Computed values

| compound | space group | system | theory | remark | result | experiment |
|---|---|---|---|---|---|---|
| BaPbSn2O6 | Pmm2 | - | PBEsol | doubtful | hole mass (harmonic mean over directions) 1.226 m_e | - |
| ZrSiO4 | Pmma | - | r2SCAN | - | volume 23 Å³ per atom | ZrSiO4 (I41/amd): volume 10.86 Å³/atom (diffraction) |
| ordered WS1.5Se0.5 | P3m1 | - | GFN1-xTB (tight binding) | - | theoretical band gap 1.0 eV | - |
| GeBi2Se2Te2 | - | sheet, -2% uniaxial strain in its plane, at right angles to a shortest lattice vector | r2SCAN | doubtful | electron affinity 4.3 eV | - |
| ZnSnSi2O7 | C2 | - | rigid-ion Morse (force field) | - | bulk modulus 159 GPa | - |
| InGa2AlO6 | R3 | - | LDA | - | lattice constant a 5.027 Å; lattice constant c 13.46 Å; density 6.383 g/cm³; mean distance to the nearest neighbour 1.917 Å | - |
| Ti4Ni4GeSi3 | Pm | under an applied pressure of 16 GPa | LDA | - | density of states within about 0.4 eV of the Fermi level 0.473 states/eV per atom | - |
| Co2NiAs2O8 | P21/c | - | PBE+U | - | net moment 0.0 μB per atom | - |
| Al2Se3 | R3 | - | PBEsol | - | lowest optical phonon at the zone centre (negative if imaginary) 50.16 cm⁻¹ | - |
| Ga2TeSe | - | sheet, -1% uniaxial strain in its plane, at right angles to a shortest lattice vector | SevenNet-l3i5+D3(BJ) (machine-learned potential) | - | energy relative to the unstrained cell 0.369 meV/atom; uniaxial stress, positive in tension -0.353 N/m | - |
| C1b NiMnSb | - | - | PBEsol | - | elastic Debye temperature 346.8 K | Debye temperature 312 K (bulk value, inelastic neutron scattering) |
| Mo2SSe2Te | P3m1 | - | LAK | - | theoretical smallest direct gap 0.803 eV | - |
| Al2PAs | Cm | on the lattice of Ga2PAs | PBEsol+D3(BJ) | - | theoretical band gap 1.3 eV | - |
| MnCoF4 | Cmmm | +1.6% strain along [100], no Poisson relaxation | PBEsol | doubtful: the gap is so narrow that the bands may be crossed or inverted | theoretical band gap 0.0 eV | - |
| Sn2GeC | Pmm2 | - | TPSS | - | density of states within about 0.2 eV of the Fermi level 0.299 states/eV per atom; mean Fermi velocity 7.447 10⁵ m/s | - |
| CsRbPb2I6 | P4/mmm | - | PBEsol | - | volume 49 Å³ per atom | - |
| SrFeO2 | P4/mmm | ε_biax = +2.4% in the (001) plane | r2SCAN | - | net moment 0.9 μB per atom | - |
| ordered Sc0.75Al0.25N | Pm | +3% strain along [100], no Poisson relaxation | PBE | - | hole mass (harmonic mean over directions) 0.470 m_e; energy relative to the unstrained cell 5.762 meV/atom; uniaxial stress, positive in tension 4.642 GPa | - |
| SrGeTeS6 | P312 | - | r2SCAN | - | energy of formation -0.5 eV per atom | - |
| Cr2W2O9 | Fddd | - | PBE+U | - | volume 14 Å³ per atom | - |
| ordered HfSe1.5S1.5 | - | two-dimensional crystal | MACE-MPA-0 (machine-learned potential) | doubtful | lowest optical phonon at the zone centre (negative if imaginary) 42.40 cm⁻¹ | - |
| NbNi4 | I4/m | - | PBE | - | theoretical band gap 0.0 eV | - |
| ZrPt2NiGe4 | Pm | - | SevenNet-l3i5 (machine-learned potential) | - | volume 17 Å³ per atom | - |
| Cd3HgS3Se | Pm | - | PBEsol | - | lattice constant a 6.818 Å; lattice constant b 4.183 Å; lattice constant c 7.241 Å; density 5.734 g/cm³; mean distance to the nearest neighbour 2.544 Å; β of the conventional cell 90.03 ° | - |
| In8SeS4Te3 | Cmm2 | under uniaxial strain of -0.75% in the [001] direction | PBEsol | - | energy relative to the unstrained cell 0.171 meV/atom; uniaxial stress, positive in tension -0.266 GPa | - |
| thortveitite (Sc2Si2O7) | C2/m | -2% biaxial strain in the (001) plane | PBEsol | - | theoretical band gap 4.4 eV | - |
| CaCl2-type PtO2 | - | ε_biax = +2.4% in the (001) plane | PET-OMat-S (machine-learned potential) | - | lowest optical phonon at the zone centre (negative if imaginary) 162.2 cm⁻¹ | - |
| TiNb2MoN4 | P-3m1 | ε_biax = -1.5% in the (0001) plane | AM05 | - | density of states within about 0.2 eV of the Fermi level 0.369 states/eV per atom | - |
| Ti2NbN3 | I4/mmm | ε_biax = +0.75% in the (001) plane | PBEsol | - | volume 10 Å³ per atom | - |
| CdGe2I6 | P-3m1 | +2% biaxial strain in the (0001) plane | rev-vdW-DF2 | - | volume 37 Å³ per atom | - |
| NiO | F-43m | - | LDA | - | bulk modulus 189 GPa | NiO (Fm-3m): bulk modulus 191 GPa |
| MnFe2Ni3 | Pmma | - | MEAM (force field) | - | lowest optical phonon at the zone centre (negative if imaginary) -71.68 cm⁻¹ | - |